Simulation summary

We ran r2SCAN on a PdRu3Si3Zr2(010) slab [Amm2, orthorhombic] (5.4 Å film) and found that its near-Fermi-level density of states (DOS, window half-width ≈ 0.2 eV) is 0.733 states/eV per atom.
We ran r2SCAN+SOC on a GeIr2Mg4Si(11-20) slab [P-6m2, hexagonal] (4.2 Å film) (remark: doubtful: it includes the strain energy of another functional's geometry) and found that its surface energy σ is 1.3 J/m².
We ran HSEsol on BaYMn4P4 [P4/mmm] and found that its near-Fermi-level density of states (DOS, window half-width ≈ 0.4 eV) is 0.394 states/eV per atom, its spin polarization near the Fermi level is -20.41 % and its maximum local spin moment is 3.497 Bohr magnetons.
When a (100)-oriented film of KNa2Se4V (about 11 Å thick (on the ordered crystal's own axes)) is calculated with LDA, the CBM depth below vacuum is 4.7 eV.
In experiments on Nb (Im-3m), the mean surface energy is 2.21 J/m² (at melting point, in vacuum, zero creep). We ran vdW-DF2 on a Nb(111) slab [Fd-3m, cubic] (15.4 Å film) (remark: doubtful: it includes the strain energy of another functional's geometry) and found that its surface energy σ is 2.0 J/m².
When AuC8Si7 [Cm, monoclinic] (far pair) is calculated with PBEsol, the pair binding energy (negative = bound) is -1.896 eV.
When Mn incorporated on the Ir sublattice (Mn_Ir) in D019 Ir3Mo (1 in 18) is calculated with HSE06, the near-Fermi-level density of states (DOS, window half-width ≈ 0.4 eV) is 0.428 states/eV per atom.
We ran PBEsol on Al2Ni4SnY [C2/m, monoclinic] and found that its lattice parameter c is 8.826 Å, its volumetric mass density is 6.770 g/cm³, its mean nearest-neighbor separation is 2.490 Å and its average nearest-neighbor distance around Sn (CN = 8) is 2.629 Å.
As measured, KBiS2 (R-3m) has a volume of 27.18 Å³/atom (293 K, diffraction). We ran PET-OMAD-S (machine-learned potential) on KBiS2 [P-3m1] and found that its volume is 27 A^3/atom.
When a neutral Mo-on-Ta antisite defect (Mo_Ta) (site 2 of 8) in Mo5Ta11 [Pm, monoclinic] (32-atom cell) is calculated with HSE06, the near-Fermi-level density of states (DOS, window half-width ≈ 0.4 eV) is 0.829 states/eV per atom.
When Br substituting for S (6-fold site) in Nb3S4 [P63/m] (1 in 16) is calculated with LDA (remark: doubtful: it includes the strain energy of another functional's geometry), the energy of substitution is 1.8 eV.
When Bi incorporated on the Mg sublattice (Bi_Mg) in bridgmanite (MgO3Si) [Pnma, orthorhombic] (1 in 8) is calculated with PET-OMat-S (machine-learned potential), the energy of substitution is 7.0 eV.